Calculated properties

## NaNbO2F2 in #14
r2SCAN results
ΔHf: -3.09 eV per atom

## Li5AlSi2 in #115
PBE results
magnetization M: 0.00 μ_B/atom

## SrCdTl in Pnma
r2SCAN results
magnetization M: 0.00 μ_B/atom

## BaPbTi2O6 in #25
r2SCAN results
compression modulus: 92 GPa

## GdScS3 in Pnma
r2SCAN+rVV10 results
magnetization M: 0.00 μ_B/atom

## TlBiF6 in Pmn21
r2SCAN results
mean atomic volume: 13.2 Å^3/atom

## YCo4Cu in #187
r2SCAN results
magnetization M: 0.98 μ_B/atom

## RbGdS2 in #166
r2SCAN+rVV10 results
mean atomic volume: 27.6 Å^3/atom
measured: volume 27.71 Å³/atom (293 K, diffraction)

## GdPtSi in #62
r2SCAN results
ΔHf: -1.21 eV per atom

## RbTaF6 in P63/mmc
r2SCAN results
computed energy band gap: 7.23 eV

## CrRuAs in #189
r2SCAN results
ΔHf: -0.27 eV per atom

## IrTeBr in #186
r2SCAN+D4 results
mean atomic volume: 25.7 Å^3/atom

## perovskite strontium stannate in #62
PBE results
ΔHf: -2.20 eV per atom

## cubic cesium antimonide
HSEsol results
ΔHf: -0.44 eV per atom

## Cs5Sc3Sb2Te10 in #12
r2SCAN+D3 results
mass density: 5.22 g cm⁻³
decomposition energy (negative if stable): 8 meV per atom

## O3-type potassium chromite
r2SCAN+rVV10 results
compression modulus: 133 GPa